Computed values

Q: What does DFT (r2SCAN) give for InN8Sc6Y (Cmmm) (+4.5% equibiaxial strain in (001))?
A: The computed lowest direct bandgap is 0.681 eV.

Q: What does WC give for cubic Ba2BiO6Ta (Fm-3m)?
A: The computed band-gap energy is 2.66 eV.
Measurements on Ba2BiO6Ta (R-3) find a band gap of 3.2 eV (film, 40 nm, optical absorption).

Q: What does PET-OMAD-S (machine-learned potential) give for MoO6Te (P4mm)?
A: The lowest optical-branch frequency at the BZ center (negative for an imaginary mode) is -156.7 cm⁻¹.

Q: What does DFT (r2SCAN) give for wurtzite AlSb (uniaxial strain ∥ [0001]: -2.25%) (remark: without LO-TO splitting)?
A: The ω_max(Γ) is 333 cm⁻¹.
As measured, unstrained AlSb (F-43m) has a highest zone-centre phonon of 319 cm⁻¹ (infrared reststrahlen reflectivity).

Task: estimate the RPBE result for AgMg2Zn (Fm-3m).
Answer: DOS within ~0.2 eV of EF 0.283 states/eV per atom and Fermi velocity averaged over the Fermi surface 12.44 10⁵ m/s

Q: What does DFT (PBEsol) give for cubic perovskite O3SnSr?
A: The mean atomic volume is 13.4 Å3/atom.
Measurements on O3SnSr (Pnma) find a volume of 13.07 Å³/atom (diffraction).

Task: estimate the revPBE result for ordered Sn0.25Si0.75O2 (P2/m).
Answer: computed lowest direct bandgap 2.261 eV

Q: What does SevenNet-l3i5 (machine-learned potential) give for LaLi2O4Sc (C2/m) (external pressure of 10 GPa)?
A: The mean atomic volume is 11.2 Å3/atom.

Task: estimate the DFT (PBEsol) result for GaInO3 (R32).
Answer: electron effective mass m* 0.18 mₑ

Q: What does DFT (PBEsol) give for siderite (CFeO3) (+4.5% [1-100]/[0001] shear strain)?
A: The net spin moment is 0.80 μ_B/atom.

Q: What does hybrid DFT (HSE06) give for a two-dimensional crystal of AsSbSe2Te (remark: doubtful)?
A: The ionization energy is 5.54 eV.

Task: estimate the DFT-LDA result for TiTaSi2 (P-6m2).
Answer: formation energy per atom -0.46 eV/atom

Task: estimate the DFT (PBE) result for BInP2 (P-4m2) (+3% equibiaxial strain in (001)) (remark: without LO-TO splitting).
Answer: ω_max(Γ) 610 cm⁻¹

Q: What does DFT (PBEsol) give for NbO5Ta (Pmn2_1) (-3% equibiaxial strain in (001))?
A: The electron effective mass m* is 0.43 mₑ.

Q: What does MACE-MPA-0 (machine-learned potential) give for Hf2InLiO6 (R3) (uniaxial strain ∥ [0001]: +2%)?
A: The total energy per atom referenced to zero strain is 2.255 meV/atom and the uniaxial tensile stress (negative in compression) is 2.848 GPa.

Task: estimate the MEAM (force field) result for CoFeNi2 (C2/m).
Answer: lowest optical-branch frequency at the BZ center (negative for an imaginary mode) 145.0 cm⁻¹